Calculated properties

| crystal | symmetry | system | theory | remark | result | lab value |
|---|---|---|---|---|---|---|
| GaAlAsSb | R3m | - | rev-vdW-DF2 | without LO-TO splitting | highest optical phonon frequency at Γ 345 cm-1 | - |
| LaMn₂Li₃ | P6/mmm | uniaxially strained by +2.4% along [11̄00] | PW91 | - | DOS within ~0.4 eV of EF 0.769 states/eV per atom; maximum local spin moment 3.543 Bohr magnetons | - |
| Cu₄VNi₃O₈ | R3̄m | - | PBE+U | - | maximum local spin moment 1.730 Bohr magnetons | - |
| AuCuSn₂ | P6̄m2 | +1.6% (0001) biaxial strain | DFT-PBE | - | out-of-plane strain ε⊥ for the (0001) orientation -1.081 % | - |
| PbHfO₃ | P4mm | - | PET-OMat-S (machine-learned potential) | - | V/N 14.5 Å3/atom | PbHfO3 (Pbam): volume = 14.10 Å³/atom (100 K, diffraction) |
| MnCo₃ | P4/mmm | +1% (001) biaxial strain | DFT-PBE | - | DOS within ~0.2 eV of EF 1.048 states/eV per atom; average Fermi velocity 2.103 10⁵ m/s; spin polarization around the Fermi energy -58.37 %; maximum local spin moment 3.154 Bohr magnetons; elastic strain energy 1.292 meV per atom; mean in-plane stress σ∥ (positive = tensile) 1.786 GPa | unstrained Co0.75Mn0.25 (alloy, Fm-3m): ordered moment = 0.6 μB (for Co, average moment) |
| YScO3 | R-3c | at 6 GPa | DFT-PBEsol | - | V/N 11.8 Å3/atom | - |
| LiCdC12 | P6/mmm | - | DFT-PBE | doubtful | V/N 14.0 Å3/atom | - |
| NaCoInF₆ | P321 | - | DFT-r2SCAN | - | maximum local spin moment 2.780 Bohr magnetons | - |
| GaAlAs₂ | Pm | - | HSE06@PBE | - | theoretical bandgap energy 1.77 eV | - |
| AlN | - | sheet, +0.8% biaxial strain in its plane | rev-vdW-DF2 | - | lowest optical phonon frequency at Γ (imaginary shown as negative) 426.0 cm-1 | - |
| ZrBr₃ | P6₃/mcm | +2.4% (112̄0) biaxial strain | PBE+D3(BJ) | doubtful | DOS within ~0.2 eV of EF 0.431 states/eV per atom | - |
| AlBAs₂ | R3m | - | DFT-PBE | - | V/N 18.6 Å3/atom | - |
| Ba2SnAs2 | Cmc21 | - | DFT-PBEsol | - | formation energy per atom -0.92 eV atom⁻¹ | - |
| HgBr | I4/mmm | uniaxially strained by -0.8% along [100] | HSE06@PBE | - | theoretical direct band gap 3.349 eV | - |
| TiPt₂NiSi₄ | Pm | - | DFT-PBEsol | - | DOS within ~0.2 eV of EF 0.587 states/eV per atom | - |
| Ga₅AlP₅As | Cm | - | r2SCAN+rVV10 | - | mh* (harmonic average over directions) 0.252 mₑ | - |
| KNa₂NiF₅ | P4/mbm | - | PBE+U | - | magnetic moment 0.22 μB per atom | - |
| NiSi₂ | Fm3̄m | uniaxially strained by +2% along [111] | GFN1-xTB (tight binding) | - | V/N 15.0 Å3/atom | unstrained NiSi2 (Fm-3m): volume = 13.17 Å³/atom (diffraction) |
| Pb3C2Ge | P3m1 | - | DFT-PBEsol | - | V/N 21.9 Å3/atom | - |
| PbSi9 | I-4m2 | - | DFT-PBEsol | - | V/N 21.6 Å3/atom | - |
| VBr₃ | - | 2D sheet, in-plane strain: +1.5%, biaxial | LAK | doubtful: the run may have ended in a false, metastable or unconverged electronic or spin state | maximum local spin moment 1.999 Bohr magnetons | - |
| TaAg₃ | Pm3̄m | - | DFT-PBEsol | - | V/N 17.1 Å3/atom | - |
| CoNiCu | I4mm | - | DFT-PBE | - | DOS within ~0.2 eV of EF 0.858 states/eV per atom; average Fermi velocity 3.284 10⁵ m/s; spin polarization around the Fermi energy -63.07 %; maximum local spin moment 1.644 Bohr magnetons | - |
| GeSb₂Se₄ | - | 2D sheet | rVV10 | doubtful | CBM depth below vacuum 5.67 eV | - |
| TiNbCAl | R3m | - | PET-MAD-S 1.6 (machine-learned potential) | - | lowest optical phonon frequency at Γ (imaginary shown as negative) 194.6 cm-1 | - |
| Ru₂P₃ | P6₃/mmc | - | MACE-MPA-0 (machine-learned potential) | - | V/N 14.6 Å3/atom | - |
| Cr₂HfTiN₄ | P2/m | - | DFT-r2SCAN | doubtful | magnetic moment 0.51 μB per atom | - |
| VSn₂Se₆ | P3̄m1 | - | rev-vdW-DF2 | doubtful: it includes the strain energy of another functional's geometry | formation energy per atom -0.39 eV atom⁻¹ | - |
| cubic Heusler Mn₃Ga | - | - | DFT-PBEsol | not the ground state | DOS within ~0.2 eV of EF 1.346 states/eV per atom; average Fermi velocity 1.544 10⁵ m/s; spin polarization around the Fermi energy 30.94 %; maximum local spin moment 1.145 Bohr magnetons | Mn3Ga (I4/mmm): ordered moment = 2 μB (powder, for Mn, neutron diffraction) |
| SnSi₉ | R3m | under +2.25% shear between [112̄0] and [0001] | DFT-PBE | - | elastic strain energy 1.524 meV per atom; shear stress τ 1.013 GPa | - |
| SnPbSi₂O₈ | Imm2 | - | mBJ | - | mh* (harmonic average over directions) 1.815 mₑ | - |